La2Ti2O7 (space group Cmc21) by G₀W₀@r2SCAN => calculated band gap by G0W0 4.69 eV [experimental value: La2Ti2O7 (P21): optical gap 4.05 eV (from a Tauc plot, at an unstated temperature, by diffuse reflectance, on a powder)]
Te2SO7 (space group Pmn21) by G₀W₀@r2SCAN => calculated band gap by G0W0 5.78 eV
LiAcS2 (space group P21/c, no. 14) by G₀W₀@r2SCAN => calculated band gap by G0W0 3.66 eV
beta-LiGaO2, atoms: as cut by G₀W₀@r2SCAN => calculated band gap by G0W0 6.22 eV [experimental value: band gap 5.6 eV (orthorhombic)]